Computed values

SrHf44B90 (space group Cmmm)
functional: r2SCAN
formation energy: -1.0 eV/atom

Fe4Al3Si (space group No. 139)
functional: r2SCAN
largest atomic moment: 1.78 μB
magnetisation: 0.00 T
size of the spin polarisation at Fermi level: 0.00 %
lead of parallel spins over the best other order: -36 meV per magnetic atom

CrFe11Si4 (space group No. 99)
functional: r2SCAN
bulk modulus: 177 GPa

Li3Ca3In8 (space group Immm)
functional: r²SCAN+rVV10
volume: 24 Å³/atom

AgCuIn2Sn2S8 (space group C2221)
functional: r²SCAN+rVV10
net magnetic moment: 0.0 μB/atom

CuC3N7H4 (space group No. 2)
functional: r²SCAN+rVV10
density: 2.06 g/cm³
energy above competing phases: 400 meV/atom
cohesive energy: 4.44 eV/atom

ordered Ta0.75Nb0.25C (space group No. 187)
functional: r2SCAN
shear modulus: 225 GPa
Young's modulus: 550 GPa

MgAu2Ga (space group P63/mmc)
functional: r²SCAN+rVV10
volume: 18 Å³/atom
experiment: volume 17.91 Å³/atom (297 K, diffraction)

Nb2VSe4 (space group No. 12), neutral v_Se defect
functional: r²SCAN+rVV10
change of the net moment by a vacancy: 0.11 μB

Tl5CeS4 (space group No. 12), (100) slab
functional: RPBE
remark: on (100), next to Ce and S
barrier to splitting gaseous N2 in RPBE: 5.58 eV
energy of N2's fragments side by side in RPBE: 3.65 eV
transition-state energy for splitting N2 in RPBE: 5.577 eV

HfMnIr2 (space group No. 123)
functional: r2SCAN
largest atomic moment: 3.88 μB
magnetisation: 0.00 T
size of the spin polarisation at Fermi level: 0.00 %
lead of parallel spins over the best other order: -111 meV per magnetic atom

HfVGa (space group I4/mmm)
functional: r²SCAN+rVV10
largest atomic moment: 1.14 μB
magnetisation: 0.00 T
size of the spin polarisation at Fermi level: 0.00 %
lead of parallel spins over the best other order: -37 meV per magnetic atom

Y4Ni3Zn (space group No. 25)
functional: r2SCAN
bulk modulus: 75 GPa

Sr2GaSbO6 (space group I4/m)
functional: the study of doping limits (r²SCAN, against HSE06's band edges)
n-type doping limit below the conduction-band bottom: -0.20 eV
p-type doping limit above the valence-band top: 1.50 eV

Fe3Co7 (space group No. 12), (010) slab
functional: r2SCAN
remark: on (010), with the saddle 0.03 eV below the gas
barrier to splitting gaseous H2 in r2SCAN: 0 eV

Hf4BN2 (space group R-3m), (10-14) surface
functional: r2SCAN
surface energy: 2.2 J/m2

RaTaSe3 (space group P63/mmc), (21-30) surface
functional: r²SCAN+rVV10
surface energy: 0.5 J/m2

Na3AgSe2 (space group No. 72), elements: metals
functional: r2SCAN
energy of the cheapest swap of two unlike atoms: -0.10 eV

Ti2N (space group No. 63), (023) slab
functional: r2SCAN
work function: 3.8 eV

TiVRe2 (space group Fm-3m), (110) surface
functional: r2SCAN
surface energy: 3.3 J/m2

inverse Heusler Fe2CoSi (space group No. 216)
functional: PBEsol
shear modulus: 104 GPa
Young's modulus: 274 GPa

Ag2Cd2SnSe5 (space group No. 12)
functional: HSE06
computed band gap: 0.0 eV

Bi3Nb12VO36 (space group No. 1)
functional: r2SCAN
formation energy: -2.6 eV/atom

Rb2ZrTe3 (space group No. 14)
functional: r²SCAN+rVV10
density: 4.70 g/cm³
energy above competing phases: -30 meV/atom
cohesive energy: 3.75 eV/atom

CoAl3 (space group C2/m), neutral Al vacancy, Al-rich
functional: r2SCAN
formation energy: 1.9 eV

AgCdInS3 (space group No. 20), neutral V_Ag defect
functional: r²SCAN+rVV10
change of the net moment by a vacancy: 0.00 μB

MgHf2Ni9 (space group No. 123), (001) slab
functional: r2SCAN
surface energy: 2.0 J/m2

Zn3Te2Se (space group No. 9)
functional: r2SCAN
density: 5.53 g/cm³
energy above competing phases: 14 meV/atom
cohesive energy: 2.56 eV/atom

Li7In2 (space group No. 164)
functional: r2SCAN
formation energy: -0.3 eV/atom

RbMn4Se8 (space group R-3m)
functional: r2SCAN
volume: 30 Å³/atom

CaYIn6 (space group No. 123)
functional: r2SCAN
density: 6.79 g/cm³
energy above competing phases: 20 meV/atom
cohesive energy: 3.04 eV/atom
states at Fermi level: 0.49 per eV per atom

Ca3Zn3Ga8 (space group No. 71)
functional: r2SCAN
net magnetic moment: 0.0 μB/atom